{"formula": "tantalum monoboride", "sg": "I41/amd", "xc": "DFT (r2SCAN)", "compression modulus [GPa]": 301, "expt.": "TaB (Cmcm): bulk modulus 302 GPa (compression measurement)"}
{"formula": "Na4SrFe3P4O16", "sg": "Pm", "xc": "a learned potential, harmonic, on a structure that the potential relaxed and DFT didn't", "lowest Γ-point optical phonon frequency from a machine-learned potential (negative if imaginary) [cm^-1]": 60, "MLIP highest zone-center phonon frequency without the non-analytical correction [cm^-1]": 1221, "lowest phonon frequency at cell-doubling wavevectors from a machine-learning potential (negative if imaginary) [cm^-1]": 21, "most negative phonon frequency (MLIP, 0 if no imaginary modes) [cm^-1]": 0, "highest phonon frequency from a machine-learned interatomic potential [cm^-1]": 1236, "mean phonon frequency ⟨ω⟩ (MLIP) [cm^-1]": 432}
{"formula": "LiSn2S4", "sg": "Fd-3m", "xc": "G₀W₀@r2SCAN", "G0W0/r2SCAN relative band narrowing at E_F [%]": 0.00, "r2SCAN+G0W0 occupied QP bandwidth [eV]": 0.94, "G0W0 quasiparticle weight at the Fermi level (r2SCAN starting point)": 0.64}
{"formula": "CdIn2SiO6", "sg": "Cmc21", "xc": "DFT (r2SCAN)", "total magnetic moment per atom [μB per atom]": 0.0}
{"formula": "CaCo5O10", "sg": "Cc", "xc": "r2SCAN+U", "shear modulus [GPa]": 45, "tensile modulus [GPa]": 112}
{"formula": "K2GaV3O10", "sg": "Pna21", "xc": "r2SCAN+U", "density [g/cm3]": 3.30, "signed distance to the hull of all other phases (positive above) [meV/atom]": 15}
{"formula": "Na2MgBi2", "sg": "P4/nmm", "xc": "r2SCAN+rVV10, from the Fermi surface", "average unscreened plasma frequency [eV]": 4.31}
{"formula": "Tl2Cd2O3", "sg": "P21/c", "xc": "hybrid DFT (HSE06)", "computed electronic band gap [eV]": 0.9}